DFT results

Mg3P2 (C2/m) was studied in SevenNet-l3i5 (machine-learned potential), where its atomic volume equals 20.2 Å³ per atom. As measured, Mg3P2 (Pn-3m) has a volume of 20.75 Å³/atom (diffraction).

SnGaZr₄C₂ (P6̄m2) was studied in SevenNet-l3i5 (machine-learned potential), where its atomic volume equals 17.7 Å³ per atom.

K₄CuAgSbBi (Cm) (under uniaxial strain of +0.5% in the [001] direction) was studied in PET-OMAD-S (machine-learned potential), where its atomic volume equals 33.1 Å³ per atom.

Within r2SCAN, Al₂Zn₂MgCa (P3̄m1) is found to have an atomic volume of 19.8 Å³ per atom.

Zn5MnPt6 (Immm) was studied in r2SCAN (remark: not the ground state), where its atomic volume equals 14.3 Å³ per atom.

Within HSE06, Al₃Te₂Se₂ (C2/m) is found to have an atomic volume of 23.4 Å³ per atom.

Within r2SCAN, PbMgBa₆O₂ (Fm3̄m) (+2% biaxial strain parallel to (001)) is found to have an atomic volume of 34.6 Å³ per atom.

MnSnS4 (P2/m) (spins alternating (010) planes) was studied in r2SCAN+rVV10, where its atomic volume equals 20.7 Å³ per atom.

PdFeSe₄ (P1̄) was studied in PET-OMat-S (machine-learned potential), where its atomic volume equals 18.2 Å³ per atom.

Within PBEsol, CdPb₃Se₄ (P4/mmm) (under uniaxial strain of -3% in the [110] direction) is found to have an atomic volume of 26.4 Å³ per atom.

Ag₈Co (I4/mmm) was studied in PET-OMat-S (machine-learned potential), where its atomic volume equals 17.1 Å³ per atom.

Within GFN1-xTB (tight binding), CuAg₉ (C2/m) (P = 16 GPa) is found to have an atomic volume of 16.6 Å³ per atom.